DFT results

Task: estimate the DFT-PBE result for Mg5ZnSe6 (space group Cmmm).
Answer: B0 62 GPa

Task: estimate the PW91 result for fluorite-type CoSi2 (space group Fm-3m) (at 3 GPa).
Answer: average DOS within approximately ±0.2 eV of the Fermi level 0.344 states/eV per atom and mean magnitude of the group velocity on the Fermi surface 7.487 10⁵ m/s

Q: What does DFT-PBEsol give for O3-NaScO₂?
A: The theoretical direct band gap is 4.675 eV.

Task: estimate the DFT-r2SCAN result for 15R-ZnS (space group R3m).
Answer: theoretical direct band gap 2.748 eV
In experiments on ZnS (sphalerite, F-43m), the band gap is 3.54 eV (298 K).

Task: estimate the DFT-PBEsol result for α-Cr (3 GPa).
Answer: average DOS within approximately ±0.2 eV of the Fermi level 0.681 states/eV per atom, mean magnitude of the group velocity on the Fermi surface 5.438 10⁵ m/s, direction-averaged ωp 7.372 eV and ⟨ρλ⟩ (orientational average) 5.700 10⁻¹⁶ Ω m²

Q: What does MACE-MPA-0 (machine-learned potential) give for trigonal ordered W₀.₅Mo₀.₅N (space group #164) ((101̄0) biaxial strain, ε = +0.8%)?
A: The strain energy per atom is 3.271 meV/atom and the average of the two in-plane principal stresses (tension taken as positive) is 6.517 GPa.

Task: estimate the PET-OMat-S (machine-learned potential) result for rhombohedral Ru-Cu compound RuCu₄ (space group #166).
Answer: minimum optical phonon frequency ω_min at the Γ point (imaginary modes negative) 65.85 1/cm

Q: What does DFT-PBEsol give for cubic Y2O3 (space group Ia-3)?
A: The a-axis lattice constant is 10.54 Å, the calculated density is 5.117 g/cm³, the mean nearest-neighbor separation is 2.241 Å, the shortest center-to-vertex distance in the Y coordination polyhedron is 2.238 Å and the maximum first-shell Y–neighbour separation r_max is 2.318 Å.
When Y2O3 (Ia-3) is measured, a = 10.6 Å and the density is 5.01 g/cm³ (cubic, Mn2O3 type, X-ray cell dimensions).

Task: estimate the rev-vdW-DF2 result for MgGa3 (space group Pm-3m) (on the lattice of LuGa3).
Answer: average DOS within approximately ±0.2 eV of the Fermi level 0.355 states/eV per atom, mean magnitude of the group velocity on the Fermi surface 12.14 10⁵ m/s, VRH shear modulus G 12.06 GPa, E_Hill 33.52 GPa, elastic tensor component C11 66.63 GPa and elastic tensor component C12 43.09 GPa

Q: What does DFT-PBEsol give for MgSnSe2 (space group P4/mmm)?
A: The B0 is 59 GPa.

Task: estimate the DFT-r2SCAN result for orthorhombic strontium manganese aluminum oxide (SrMn₄AlO₇) (space group #36).
Answer: maximum site-projected spin moment 4.460 μB

Q: What does DFT-PBE give for orthorhombic Sc₃Co₂Ge₂Si (space group #63)?
A: The theoretical Eg sampled on the k-grid (possibly larger than the full-zone gap, set to 0 when less than 0.1 eV) is 0.00 eV.

Q: What does WC give for hexagonal thorium antimonide (Th₅Sb₃) (space group #193) (8 GPa)?
A: The average DOS within approximately ±0.4 eV of the Fermi level is 1.071 states/eV per atom.

Task: estimate the RPBE result for Cu3Au-type HfRh₃ (4 GPa).
Answer: theoretical E_gap 0.00 eV
Experiment gives HfRh3 (Cu3Au type, Pm-3m) at ambient pressure a band gap of 0 eV (a metal, no gap).

Q: What does PET-OMat-S (machine-learned potential) give for AlNbRu6 (space group P4/mmm) (+3.6% biaxial strain in the (001) plane)?
A: The strain energy per atom is 22.71 meV/atom and the average of the two in-plane principal stresses (tension taken as positive) is 6.754 GPa.

Q: What does PBE+U give for monoclinic potassium cobalt vanadium fluoride (KCoVF₆) (space group #15)?
A: The volume per atom is 16.2 Å3/atom.

Q: What does DFT-PBE give for tetragonal ordered Ge₀.₇₅Sn₀.₂₅ (space group #115)?
A: The volume per atom is 26.9 Å3/atom.

Task: estimate the PBE+U result for monoclinic titanium niobium vanadium oxide (Ti₂NbVO₈) (space group #8) ((001) biaxial strain, ε = +2%).
Answer: maximum site-projected spin moment 1.189 μB

Task: estimate the PBE+U result for monoclinic CdGeFe₂O₅ (space group #11).
Answer: magnetic moment per atom 0.00 Bohr magnetons per atom

Task: estimate the DFT-PBE result for tetragonal strontium iron tungsten oxide (Sr₃FeWO₇) (space group #107).
Answer: maximum site-projected spin moment 3.473 μB

Q: What does DFT-PBE give for monoclinic Nb-W-Mo compound NbWMo₂ (space group #6) ((001) biaxial strain, ε = +3%)?
A: The volume per atom is 16.9 Å3/atom.

Task: estimate the DFT (LDA) result for tetragonal calcium titanium lead oxide (Ca₂TiPbO₆) (space group #123) (remark: doubtful).
Answer: hole eff. mass (directional harmonic avg.) 0.519 m0

Q: What does PET-MAD-S 1.6 (machine-learned potential) give for monoclinic zirconium tungsten oxide (ZrWO₅) (space group #6)?
A: The volume per atom is 13.5 Å3/atom.

Q: What does PET-OMat-S (machine-learned potential) give for tetragonal Ru-Cu-Al compound Ru₅Cu₂Al₇ (space group #123)?
A: The B0 is 167 GPa.

Q: What does DFT-PBE give for 2H-AgInO2 (space group P63/mmc) (-3% biaxial strain in the (0001) plane, other dimensions held) (remark: without LO-TO splitting)?
A: The highest optical phonon frequency at Γ is 646 1/cm.
As measured, unstrained AgInO2 (3-layer polytype, R-3m) has a highest zone-centre phonon of 614 cm⁻¹ (powder, Raman).

Q: What does DFT-PBEsol give for rhombohedral titanium bismuth iron oxide (TiBiFe₂O₆) (space group #146) (-0.75% uniaxial strain parallel to [0001]) (remark: not the ground state)?
A: The magnetic moment per atom is 0.90 Bohr magnetons per atom.

Task: estimate the PET-OMat-S (machine-learned potential) result for Ru2CoNi (space group P-6m2).
Answer: minimum optical phonon frequency ω_min at the Γ point (imaginary modes negative) 114.5 1/cm

Task: estimate the DFT-PBE result for orthorhombic strontium niobium oxide (SrNbO₃) (space group #74) (remark: doubtful: it includes the strain energy of another functional's geometry).
Answer: energy difference ΔE with respect to the Pm3̄m phase -3.14 meV/atom

Task: estimate the DFT-PBE result for CaMn2Ni (space group C2/m).
Answer: ΔHf 0.14 eV atom⁻¹

Task: estimate the rSCAN result for La2NiAlO6 (space group R-3).
Answer: average DOS within approximately ±0.2 eV of the Fermi level 0.286 states/eV per atom, spin polarization ratio near the Fermi energy 100 % and maximum site-projected spin moment 0.998 μB

Q: What does DFT-PBE give for orthorhombic ordered Sc₀.₄In₀.₂Al₀.₄N (space group #71)?
A: The effective mass of electrons is 0.67 m0.

Task: estimate the GFN1-xTB (tight binding) result for orthorhombic niobium tungsten molybdenum selenide (NbWMo₂Se₈) (space group #44) ((010) biaxial strain, ε = -0.75%).
Answer: theoretical E_gap 0.00 eV